{"compound": "AgCu2Al4", "space_group": "R-3m", "method": "LDA", "mean density of states in a window of roughly ±0.4 eV centred on EF [states/eV per atom]": 0.287}
{"compound": "trigonal AlB2As3", "space_group": "P3m1", "system": "neutral aluminum monovacancy, 54-atom simulation cell, with respect to the elemental phases", "method": "PBEsol", "remark": "doubtful", "ΔEf [eV]": 0.36}
{"compound": "Cu2CdIn2Se5", "space_group": "Cm", "system": "(010) surface, 8.3 Å film", "method": "HSE12", "theoretical E_gap [eV]": 1.72}
{"compound": "tetragonal BeHgGeSe4", "space_group": "I-4", "system": "aluminum atom occupying a germanium lattice site, 1 out of 5", "method": "r²SCAN", "cell parameter a [Å]": 5.701, "c-axis lattice parameter [Å]": 10.46, "mean dopant–neighbour distance over the 4 closest atoms [Å]": 2.393, "relative variation of the volume per atom [%]": -0.084}
{"compound": "Sc2NiAl", "system": "(110) film, about 9 Å thick", "method": "LDA", "vacuum work function [eV]": 3.40}
{"compound": "MgPdGa", "system": "(10-10)-oriented slab, thickness: approx. 8 Å, indexing: ordered cell, substitution: Al for outermost Ga", "method": "HISS", "mean density of states in a window of roughly ±0.2 eV centred on EF [states/eV per atom]": 0.315}
{"compound": "monoclinic Hf3Ta2S2Se8", "space_group": "Cm", "system": "two-dimensional (2D) nanosheet, number of layers: 2", "method": "rVV10", "vacuum work function [eV]": 5.33}
{"compound": "hexagonal ZnMoN2", "space_group": "P6_3mc", "system": "(11-20) facet, film thickness 5.8 Å", "method": "HSE06", "electron affinity (EA) [eV]": 3.42}
{"compound": "wolframite InNbO4", "system": "rhenium atom occupying a niobium lattice site, 1 out of 4", "method": "optB88-vdW", "net magnetic moment of the simulation cell (spin only) [μB]": 2, "largest single-site spin moment (m_max) [μB]": 1.423}
{"compound": "RbAu2AsS4", "space_group": "I222", "system": "(010) surface, 11.8 Å film", "method": "HISS", "theoretical E_gap [eV]": 3.10}
{"compound": "tetragonal IrAl3", "space_group": "P4_2/mnm", "system": "(100) facet, film thickness 13.1 Å", "method": "HSE06", "vacuum work function [eV]": 4.35}
{"compound": "rhombohedral Au5Sn", "space_group": "R32", "system": "molybdenum atom occupying a tin lattice site, 1 out of 4", "method": "LDA", "mean density of states in a window of roughly ±0.4 eV centred on EF [states/eV per atom]": 0.436}
{"compound": "monoclinic VPt3", "space_group": "P2_1/m", "method": "r²SCAN", "volume per atom [Å³ per atom]": 14.6, "experiment": "VPt3 (Pm-3m): volume = 14.59 Å³/atom (diffraction)"}
{"compound": "tetragonal Pt5Au4", "space_group": "I4/mmm", "method": "r²SCAN", "cell parameter a [Å]": 8.577, "c-axis lattice parameter [Å]": 3.967}
{"compound": "triclinic Ca2Rh2As", "space_group": "P-1", "system": "bismuth atom occupying an arsenic lattice site, 1 out of 6", "method": "r²SCAN+D3(BJ)", "mean density of states in a window of roughly ±0.4 eV centred on EF [states/eV per atom]": 0.346}
{"compound": "cubic AgCu4Sn", "space_group": "F-43m", "method": "MS2", "mean density of states in a window of roughly ±0.4 eV centred on EF [states/eV per atom]": 0.368}